Simulation summary

DFT-PBEsol run on Pb2BiTaO6 (space group P4/mmm), at 4 GPa finished: density of states within about 0.2 eV of the Fermi energy = 0.216 states/eV per atom
DFT-r2SCAN run on Ba3SiCl2 (space group Immm) finished: atomic volume = 36 A^3/atom
DFT-r2SCAN run on Ge4SiC3 (space group R3m) finished: atomic volume = 15 A^3/atom
PET-OMAD-S (machine-learned potential) run on ZrAl5C4 (space group P3m1) finished: atomic volume = 12 A^3/atom
BLYP run on LaCoH6 (space group R-3m) finished: formation energy = -0.4 eV/atom
MS-PBEl run on CO2 (space group C222_1) finished: atomic volume = 8 A^3/atom [lab value: CO2 (Pa-3): volume 14.82 Å³/atom (150 K, diffraction)]
TASK run on Na2ScTiO4 (space group P2/m), +2.4% biaxial strain in the (001) plane, other dimensions held finished: net spin moment = 0.1 μB per atom
DFT-r2SCAN run on NiAu3In (space group I4mm), at 10 GPa finished: lattice constant a = 3.068 Å, unit-cell parameter c = 16.87 Å, theoretical density = 15.99 g/cm3, mean nearest-neighbour (NN) spacing = 2.700 Å, smallest first-neighbour distance of indium = 2.856 Å, d_max from In to its first coordination shell = 3.693 Å